Formula & Space group & Case & Method & Remark & Result & expt. \\
\hline
RuNi & No. 123 & - & DFT (LDA) & - & elastic stiffness constant C$_{13}$ 253.6 GPa; elastic stiffness constant C$_{33}$ 402.4 GPa; elastic stiffness constant C$_{44}$ 204.9 GPa; ν$_{VRH}$ 0.307; longitudinal sound speed in the polycrystalline material 6.620 km s⁻¹; transverse sound velocity v$_{t}$ of the polycrystalline aggregate 3.496 km s⁻¹ & - \\
cubic BaZrO3 & Pm-3m & +1.6% biaxial strain in the (110) plane & DFT-PBE & without LO-TO splitting & highest Γ-point phonon frequency 469 cm^-1 & unstrained BaZrO3 (cubic perovskite, Pm-3m): highest zone-centre phonon = 516 cm⁻¹ (single crystal, infrared reflectivity with Kramers-Kronig analysis) \\
Al$_{10}$WTa & No. 149 & +2.4% uniaxial strain along [11-20], other dimensions held & EAM (force field) & - & strain energy 2.504 meV/atom; uniaxial stress (tension positive) 1.430 GPa & - \\
BaTi2HfO6 & I-42m & - & SevenNet-0 (machine-learned potential) & without LO-TO splitting & highest Γ-point phonon frequency 572 cm^-1 & - \\
K$_{2}$Br$_{3}$ & No. 167 & at 6 GPa & DFT-PBEsol & - & cell volume per atom 26.4 Å^3/atom & - \\
Li2MnAg2Ge3 & Pn-3m & - & DFT-PBE & - & cell volume per atom 16.8 Å^3/atom & - \\
Ti$_{2}$ZrPb$_{3}$O$_{9}$ & No. 25 & -3% biaxial strain in the (010) plane & revPBE & - & computed minimum direct band gap 2.286 eV & - \\
ordered PbTe$_{0.75}$Se$_{0.25}$ & No. 221 & +2% uniaxial strain along [110] & DFT-PBEsol & - & strain energy 1.719 meV/atom; uniaxial stress (tension positive) 0.938 GPa & - \\
CuAl & No. 227 & - & DFT-r2SCAN & - & computed band-gap energy 0.00 eV & CuAl (C2/m): band gap = 0 eV (metallic, no gap) \\
Nb$_{2}$TaN$_{3}$ & No. 31 & +1.6% biaxial strain in the (001) plane & DFT-PBEsol & - & density of electronic states g(E) within roughly 0.4 eV on either side of the Fermi level 0.101 states/eV per atom & - \\
Zr$_{2}$SnBaO$_{6}$ & No. 63 & - & DFT-PBE & - & hole effective mass m$_{h}$* harmonically averaged over directions 0.680 m_e & - \\
α-lithium aluminum oxide & - & +0.8% uniaxial strain along [1-100] & rigid-ion Morse (force field) & - & cell volume per atom 8.0 Å^3/atom & unstrained LiAlO2 (P41212): volume = 10.52 Å³/atom (diffraction) \\
LuWAs3 & R-3c & at 2 GPa & DFT-PBEsol & - & density of electronic states g(E) within roughly 0.2 eV on either side of the Fermi level 0.631 states/eV per atom & - \\
Rb$_{2}$AgBiCl$_{6}$ (rubidium silver bismuth chloride) & No. 225 & - & DFT-r2SCAN & - & electron band mass 0.38 m_e & - \\
CaNa$_{2}$OF$_{2}$ & No. 123 & +1% uniaxial strain along [001] & GW (G0W0@PBE) & - & computed band-gap energy 4.52 eV & - \\
ordered SnSe$_{0.5}$Te$_{1.5}$ & No. 156 & on the lattice of Mo2SeTe3 & DFT-r2SCAN & - & density of electronic states g(E) within roughly 0.2 eV on either side of the Fermi level 0.581 states/eV per atom & - \\
ordered In$_{0.25}$Ga$_{0.75}$Se & No. 156 & +2% biaxial strain in the (0001) plane & r²SCAN+rVV10 & - & computed band-gap energy 0.68 eV & - \\
ordered Hf$_{0.75}$Ti$_{0.25}$O$_{2}$ & No. 38 & - & DFT (LDA) & doubtful: it includes the strain energy of another functional's geometry & formation energy per atom -3.85 eV atom⁻¹ & - \\
NbZrSrKO$_{6}$ & No. 216 & - & SevenNet-l3i5 (machine-learned potential) & without LO-TO splitting & highest Γ-point phonon frequency 842 cm^-1 & - \\
ordered Sn$_{1.5}$Ge$_{1.5}$N$_{4}$ & No. 6 & +2.25% biaxial strain in the (001) plane & DFT-PBEsol & - & strain energy 7.732 meV/atom; avg. in-plane stress (+ = tension) 4.087 GPa & - \\
NbTaTiC$_{3}$ & No. 107 & - & SevenNet-l3i5 (machine-learned potential) & - & elastic stiffness constant C$_{44}$ 134.3 GPa; ν$_{VRH}$ 0.251; longitudinal sound speed in the polycrystalline material 7.591 km s⁻¹; transverse sound velocity v$_{t}$ of the polycrystalline aggregate 4.379 km s⁻¹; Debye temperature Θ$_{D}$ from the average sound velocity 650.5 K & - \\
AlCoCu$_{2}$ & No. 164 & -0.75% uniaxial strain along [0001] & EAM (force field) & - & cell volume per atom 12.6 Å^3/atom & - \\
HfSe2 & - & sheet & DFT (LDA) & - & mean nearest-neighbour (NN) spacing 2.635 angstrom; thickness excluding van der Waals radii 3.123 angstrom; lattice parameter a 3.677 angstrom; ⟨d$_{NN}$⟩ (Se site, 3-fold coordination) 2.635 angstrom & - \\
Ti$_{3}$LiO$_{4}$ & No. 65 & at 15 GPa & DFT-r2SCAN & - & longest O bond length in the first coordination shell 2.123 angstrom; volumetric change -6.127 % & - \\